Q: What does OFR2 give for IrCr5 (P4/mmm, No. 123) (ε_biax = -1.5% in the (001) plane) (remark: doubtful)?
A: The net magnetic moment is 0.3 μB/atom.

Experiment gives PbZr0.5Ti0.5O3 (alloy, P4mm) a refractive index of 2.54 (film, ellipsometry at 633 nm).
Task: estimate the GW (G₀W₀@r2SCAN) result for ordered PbZr0.5Ti0.5O3 (P4/mmm, No. 123).
Answer: onset of strong absorption (10 per μm) 4.216 eV, reflectance at 589 nm 18.99 %, refractive index at 589 nm 2.544, extinction coefficient at 589 nm 0.000, refractive index at 193 nm 2.405 and extinction coefficient at 193 nm 1.837

Q: What does DFT-r2SCAN give for SnGa3Zn4Sr2 (P-4m2, No. 115) (ε_biax = +2.4% in the (110) plane)?
A: The computed band gap is 0.0 eV.

Task: estimate the r2SCAN+D3(BJ) result for GaBiO3 (P4mm, No. 99).
Answer: mean electron effective mass 0.36 m_e

Task: estimate the DFT-PBEsol result for Ni2Pt3CoSi3 (Imm2, No. 44) (uniaxial strain ∥ [001]: +0.5%).
Answer: volume 13 Å³/atom

Task: estimate the vdW-DF3-opt2 result for CO2 (Pbcn) (at 4.5 GPa).
Answer: lowest optical phonon at the zone centre (negative if imaginary) -34.49 cm⁻¹

Task: estimate the mBEEF result for La2SnBr2 (R-3m).
Answer: computed smallest direct gap 0.669 eV

Q: What does DFT-PBEsol give for TiCdN2 (I-42d, No. 122) (at the lattice parameters of ZnTiN2)?
A: The hole mass (harmonic mean over directions) is 0.715 m_e.

Q: What does BEEF-vdW give for rutile vanadium(IV) oxide (P42/mnm, No. 136) (uniaxial strain ∥ [110]: +3%)?
A: The density of states within about 0.2 eV of the Fermi level is 0.528 states/eV per atom, the spin polarisation near the Fermi level is 98.02 % and the largest spin moment on one atom is 1.111 μB.

Task: estimate the DFT-r2SCAN result for ordered Hg0.5Cd0.5S0.5Te0.25Se0.25 (P4/mmm, No. 123).
Answer: density 7.945 g/cm³, mean distance to the nearest neighbour 2.808 Å, lattice constant a 5.777 Å, lattice constant c 5.616 Å and mean distance from the Hg site to its 6 nearest neighbours 2.862 Å

Q: What does WC give for ZnAuAgSiS4 (I-4, No. 82)?
A: The volume is 20 Å³/atom.

Task: estimate the optB86b-vdW result for C10H12Br2CuN4O2 (P-1) (at 1 GPa).
Answer: largest spin moment on one atom 0.461 μB

Task: estimate the SevenNet-l3i5 (machine-learned potential) result for CuMnSc2Si4 (Amm2, No. 38).
Answer: shear modulus (Hill average) 44.32 GPa, Young's modulus (Hill average) 116.2 GPa, Poisson's ratio (Hill average) 0.311, longitudinal speed of sound in a polycrystal 5.960 km/s, transverse speed of sound in a polycrystal 3.119 km/s and elastic Debye temperature 424.9 K

Q: What does DFT-PBEsol give for NiCo3Nb2Si4 (P-4m2, No. 115)?
A: The density of states within about 0.2 eV of the Fermi level is 0.570 states/eV per atom, the spin polarisation near the Fermi level is 5.27 %, the largest spin moment on one atom is 0.295 μB, the shear modulus (Hill average) is 103.2 GPa, the Young's modulus (Hill average) is 267.1 GPa and the elastic constant C11 is 321.9 GPa.

Q: What does DFT-r2SCAN give for Mg2Ca3Ge4 (C2/m, No. 12)?
A: The density of states within about 0.2 eV of the Fermi level is 0.240 states/eV per atom.

Task: estimate the rev-vdW-DF2 result for BiNS2F6 (Cmmm, No. 65) (shear strain of +0.75% between the [100] and [010] directions).
Answer: mean electron effective mass 1.75 m_e

Task: estimate the vdW-DF2 result for AgCuRb4P2 (Cm, No. 8).
Answer: mean electron effective mass 0.30 m_e

When NbO2 (I41/a) is measured, the Debye temperature is 591 K (single crystal, 295 K, from elastic constants, ultrasonic pulse transit times). When NbO2 (tetragonal, I41/a) is measured, the longitudinal speed of sound is 7.832 km/s (296 K, Hill average from single-crystal constants, ultrasonic pulse) and the transverse speed of sound is 4.069 km/s (298 K, Hill average from single-crystal constants, ultrasonic pulse).
Task: estimate the DFT-r2SCAN result for niobium(IV) oxide (Fm-3m, No. 225).
Answer: longitudinal speed of sound in a polycrystal 7.521 km/s, transverse speed of sound in a polycrystal 3.259 km/s and elastic Debye temperature 504.8 K

Task: estimate the TASK result for HfTiNbSn (P4mm) (+1.6% biaxial strain in the (001) plane, other dimensions held).
Answer: density of states within about 0.2 eV of the Fermi level 0.561 states/eV per atom and mean Fermi velocity 4.290 10⁵ m/s

Task: estimate the PBEsol+DMFT result for a 2D sheet of MoSnS4.
Answer: largest lasting moment of a d shell in the paramagnet 0.089 μB and largest instantaneous moment of a d shell 1.769 μB

Task: estimate the PET-MAD-S 1.6 (machine-learned potential) result for ordered CuAl0.5Ga0.5S0.5Se1.5 (P1, No. 1) (remark: without LO-TO splitting).
Answer: highest zone-center phonon frequency 396 cm-1

Task: estimate the PET-OMAD-S (machine-learned potential) result for AlGa4In2As7 (R3m, No. 160).
Answer: formation energy -0.3 eV/atom

Q: What does MACE-MPA-0 (machine-learned potential) give for Ni4Ta3 (I4/mmm, No. 139)?
A: The volume is 14 Å³/atom.

Q: What does DFT-PBEsol give for V4InAlC2 (P-6m2) (at 6 GPa)?
A: The volume is 12 Å³/atom.